DFT results

Formula	Space group	Case	Method	Ionization potential [eV]	measured
β-GaSe	P63/mmc	sheet, 1 layer	r2SCAN+D3(BJ)	6.06	GaSe (P-6m2): ionisation energy = 5.4 eV (ultraviolet photoemission in ultrahigh vacuum)
MgZnTe₂(112̄0) surface	R3m, rhombohedral	slab thickness = 8.8 Å	PW91	5.56	-
SnSi5	Imm2	(010) surface, 5.9 Å film, hydrogen-capped	LDA	4.47	-
β-GaAlO₃(100) surface	-	slab thickness = 17.7 Å	PBE	6.82	-
In₂AlSb₃(100) surface	I4̄m2, tetragonal	slab thickness = 9.1 Å	HSE06@PBE	4.89	-
SiGeO₄(100) surface	Cmmm, orthorhombic	slab thickness = 12.3 Å	optB88-vdW	8.19	-
Pb₂SnSe₃(112̄0) surface	P3̄m1, trigonal	slab thickness = 8.6 Å	revTPSS	4.38	-
MgCd₂SeTe₂(112̄0) surface	P3m1, trigonal	slab thickness = 4.5 Å	HSE06@PBE	6.17	-
thortveitite-type indium germanate(110) surface	C2/m, monoclinic	slab thickness = 10.5 Å	PBE	7.26	-
lautite (CuAsS)	-	(100) facet, slab thickness = 5.6 Å	LDA	4.82	-
BP	-	(110) film, about 10 Å thick, with As for the outermost P	PBE	5.22	-
chalcopyrite copper gallium selenide(110) surface	I4̄2d, tetragonal	slab thickness = 4.0 Å	LDA	5.73	-